* GeSb₂Se₂Te₂ (space group R3m), sheet, layer number N = 1: hybrid DFT (HSE06) (remark: doubtful) electron affinity 5.03 eV
* HfZr₂S₆ (space group P3̄m1): hybrid DFT (HSE06) calculated band gap 0.65 eV
* CuCrSe₂ (space group R3m), (112̄0) face, film 5.5 angstroms in thickness: SevenNet-l3i5 (machine-learned potential) surface energy 0.44 J/m2
* HfZrTiSe₆ (space group R3), sheet, layer number N = 1: rev-vdW-DF2 (remark: doubtful: it includes the strain energy of another functional's geometry) energy of formation -1.22 eV/atom
* stranskiite (CuZn₂As₂O₈), (001) face, film 18.8 angstroms in thickness: PBEsol+U (remark: doubtful: it includes the strain energy of another functional's geometry) surface energy 0.31 J/m2
* SrLi₄CTe (space group R3m), (112̄0) face, film 6.4 angstroms in thickness: hybrid DFT (HSE06) (remark: doubtful: the cells may differ in a second way, such as a distortion that only some of them made, so their differences needn't come from the stated change) ionization energy 3.12 eV
* Li₃Mg₂ (space group C2/m), (100) face, film 21.6 angstroms in thickness: DFT (PBE) surface energy 0.80 J/m2
* YAl₂N₃ (space group P2₁/m), (100) face, film 16.7 angstroms in thickness: AM05 (remark: doubtful: it includes the strain energy of another functional's geometry) surface energy 3.16 J/m2
* TiCu₂ (space group Cmcm): r2SCAN+rVV10 (remark: doubtful: it includes the strain energy of another functional's geometry) energy of formation -0.10 eV/atom
* FeB-type TiSi (space group Pnma), (010) surface, 11.0 Å film: DFT (PBEsol) work function 4.00 eV
* Fe₃Co₂Ni (space group P4/mmm), (110) face, film 8.1 angstroms in thickness: DFT (PBEsol) (remark: doubtful) spin polarisation near the Fermi level -62.03 %
* ordered InSb₀.₇₅P₀.₂₅ (space group P4̄3m): DFT (LDA) volume 31.4 Å³/atom
* GaAlN2 (space group P3m1), (11-20) surface, 7.9 Å film: DFT (r2SCAN) electron affinity 3.27 eV
* TaNbVN₃ (space group Amm2): DFT (r2SCAN) lattice constant a 2.814 Å, lattice constant b 2.897 Å, lattice constant c 14.92 Å
* cubic HgTe (space group F4̄3m), (110) face, film 11.5 angstroms in thickness: DFT (PBEsol) surface energy 0.19 J/m2
* YScInN₃ (space group Imm2), (010) face, film 4.7 angstroms in thickness: hybrid DFT (HSE06) electron affinity 1.99 eV
* NaLuO₂ (space group I4₁/amd), (001) face, film 7.5 angstroms in thickness: PBE0@PBE calculated smallest direct gap 5.123 eV
* Li₈Cd₄SnPd₃ (space group Pm3̄m): DFT (PBEsol) energy of formation -0.33 eV/atom
* gamma-Si3N4 (space group Fd-3m): PBE+D3(BJ) calculated band gap 3.35 eV; vs experimental value: band gap 4.85 eV (powder, soft X-ray emission and absorption)
* CuAl2-type Ta₂Ni, (101) face, film 5.7 angstroms in thickness: MACE-MPA-0 (machine-learned potential) surface energy 2.44 J/m2
* ordered BiSeI₀.₂₅Br₀.₇₅ (space group Pm): MS2 (remark: doubtful: it relaxed to a cell whose proportions differ from the given one's by over 8%) volume 32.3 Å³/atom
* Fe₄Ni (space group I4/mmm), (001) face, film 14.2 angstroms in thickness: DFT (PBE) net moment 2.29 μB/atom
* WCo (space group P6̄m2), (112̄0) face, film 4.0 angstroms in thickness: DFT (r2SCAN) net moment 0.83 μB/atom
* Mn₃BiO₈ (space group R3̄m): BLYP calculated gap between filled and empty levels 0.094 eV